Calculated properties

When the point defect Sb_Bi in MoBiF6 (space group #148) (substitution level 1/4) is calculated with mBEEF, the theoretical widest gap near the Fermi level is 2.261 eV and the theoretical gap between filled and empty levels is 2.261 eV.
When undoped CaO (Fm-3m) is measured, the band gap is 7.0 eV. We ran DFT-PBEsol on K substituting for Ca in rock-salt CaO (space group Fm-3m) (1 in 16) (remark: doubtful: the moment doesn't fit the electron count, so bands are partly filled on this k-mesh) and found that its theoretical widest gap near the Fermi level is 3.639 eV and its theoretical gap between filled and empty levels is 0.000 eV.
We ran r2SCAN+D3(BJ)+SOC on the point defect Cl_N in chalcopyrite-type CuPN2 (substitution level 1/16) and found that its theoretical widest gap near the Fermi level is 0.970 eV and its theoretical gap between filled and empty levels is 0.970 eV.
When In0.25Ga0.75N (alloy, wurtzite, P63mc) is measured, the band gap is 2.71 eV (film, spectroscopic ellipsometry). When a neutral Ga vacancy (site 1 of 6) in InGa3N4 (space group P3m1) (48-atom cell) is calculated with HLE16, the theoretical widest gap near the Fermi level is 0.620 eV and the theoretical gap between filled and empty levels is 0.033 eV.